Calculated properties

* C₈H₆Te₂ (P2₁/c), at 1 gigapascals: rVV10 (remark: doubtful) hole effective mass (harmonic mean over directions) 0.840 m_0
* PbSnMgTe3 (C2/m), C2 order with 57% unlike pairs: AK13 hole effective mass (harmonic mean over directions) 0.167 m_0
* Ag2Se (Cmcm): r2SCAN hole effective mass (harmonic mean over directions) 0.400 m_0, GH 8.65 GPa, Young's modulus E in the Hill approximation 23.49 GPa, isotropic Poisson ratio (VRH) 0.358, polycrystalline longitudinal sound velocity 2.342 km s⁻¹; vs expt.: Ag2Se (P212121): hole mass 0.54 m_e
* MgCuP (P4/nmm): r2SCAN hole effective mass (harmonic mean over directions) 0.195 m_0, GH 49.53 GPa, Young's modulus E in the Hill approximation 127.5 GPa, elastic stiffness coefficient c11 190.6 GPa, elastic stiffness coefficient c12 25.38 GPa
* Al₄PAsSb₂ (Cm): mBJ (remark: doubtful) hole effective mass (harmonic mean over directions) 0.292 m_0
* MgGa₂Te₄ (Aem2): r2SCAN hole effective mass (harmonic mean over directions) 0.336 m_0, median optical transition energy E_med 4.465 eV, E − E(I4̄2m ordering) -9.850 meV per atom
* Rb₃SbF₆ (R3): r2SCAN (remark: doubtful) hole effective mass (harmonic mean over directions) 7.009 m_0
* C₆H₆N₄O₂ (P1̄), (001) biaxial strain, ε = +1.5%: HISS (remark: doubtful) hole effective mass (harmonic mean over directions) 4.661 m_0
* Mg₆SnSSe₆ (R3m): r2SCAN hole effective mass (harmonic mean over directions) 0.945 m_0, GH 42.00 GPa, Young's modulus E in the Hill approximation 103.8 GPa, elastic stiffness coefficient c11 117.2 GPa, elastic stiffness coefficient c12 38.16 GPa
* PZT 50/50 (Pmm2): r2SCAN+rVV10 (remark: doubtful) hole effective mass (harmonic mean over directions) 0.537 m_0
* calcium carbide (I4/mmm), (001) biaxial strain, ε = +4.5%: optB88-vdW hole effective mass (harmonic mean over directions) 2.310 m_0, E_strained − E_unstrained 22.64 meV per atom, avg. in-plane stress (+ = tension) 4.531 GPa
* krypton (P6₃/mmc), at 1 gigapascals: TASK hole effective mass (harmonic mean over directions) 2.357 m_0
* Na₃AuTe₂ (I4₁32), +3.6% strain applied along the [111] axis: PBEsol (remark: doubtful) hole effective mass (harmonic mean over directions) 1.973 m_0
* NaIn₃As₂Se₂ (P4̄m2): SG4 (remark: doubtful: the gap is so narrow that the bands may be inverted) hole effective mass (harmonic mean over directions) 0.131 m_0
* magnesium scandium sulfide (R3̄m), under +3.6% shear between [112̄0] and [11̄00]: r2SCAN+D3(BJ) hole effective mass (harmonic mean over directions) 1.544 m_0, E_strained − E_unstrained 1.640 meV per atom, shear stress τ 0.622 GPa
* H₅NCl₂ (Imm2), under +3.6% shear between [010] and [001]: rev-vdW-DF2 (remark: doubtful) hole effective mass (harmonic mean over directions) 4.290 m_0
* WMoSSe₃ (P2₁/m): GFN1-xTB (tight binding) (remark: doubtful: it relaxed to a cell whose proportions differ from the given one's by over 8%) hole effective mass (harmonic mean over directions) 0.914 m_0
* C₄H₅N₃O₅ (P1̄), (001) in-plane biaxial strain of -3.6%, no out-of-plane cell relaxation: HSE06+D3(BJ) (remark: doubtful) hole effective mass (harmonic mean over directions) 4.306 m_0
* In2ZrCl6 (P-31m): TASK hole effective mass (harmonic mean over directions) 0.700 m_0
* NaSc₂NbO₆ (R3): PBEsol hole effective mass (harmonic mean over directions) 2.364 m_0, median optical transition energy E_med 7.398 eV
* CsSnI₂Br (Pmmm): PBEsol+D3(BJ) hole effective mass (harmonic mean over directions) 0.242 m_0
* chalcopyrite MgSiP2 (I-42d): PBEsol+D3(BJ) hole effective mass (harmonic mean over directions) 0.343 m_0, median optical transition energy E_med 4.434 eV
* C₇H₇IN₂S (P1̄), at 2 gigapascals: r2SCAN+D4 hole effective mass (harmonic mean over directions) 1.977 m_0
* V₂Se₅ (Pmmn): MVS hole effective mass (harmonic mean over directions) 0.798 m_0, median optical transition energy E_med 2.268 eV
* Si₂H₈NO₂P (P2₁/c): HISS (remark: doubtful) hole effective mass (harmonic mean over directions) 6.137 m_0
* orthorhombic germanium monosulfide, under +5.4% shear between [100] and [010]: LDA hole effective mass (harmonic mean over directions) 1.066 m_0; vs expt.: unstrained GeS (orthorhombic layered, Pnma): hole mass 2.44 m_e (along c, 77 K, ARPES)
* ScBi₂FeO₆ (R3̄): LAK hole effective mass (harmonic mean over directions) 1.625 m_0, maximum atom-resolved spin moment 4.157 μ_B
* In₃Al₅PAs₇ (R3m): PBEsol hole effective mass (harmonic mean over directions) 0.179 m_0
* Hg3Bi2S2Cl8 (C2/m), -0.8% biaxial strain in the (100) plane: r2SCAN+D3(BJ) hole effective mass (harmonic mean over directions) 1.686 m_0, E_strained − E_unstrained 0.691 meV per atom, avg. in-plane stress (+ = tension) -0.411 GPa
* bismuth trifluoride (P6₃/mmc): AM05 hole effective mass (harmonic mean over directions) 1.695 m_0, median optical transition energy E_med 7.475 eV
* MgSn5O6 (P4mm), at 3 GPa: LDA (remark: doubtful: the gap is so narrow that the bands may be inverted) hole effective mass (harmonic mean over directions) 1.636 m_0
* carbon diselenide (P4₂/mnm), at 1 gigapascals: r2SCAN (remark: doubtful) hole effective mass (harmonic mean over directions) 0.774 m_0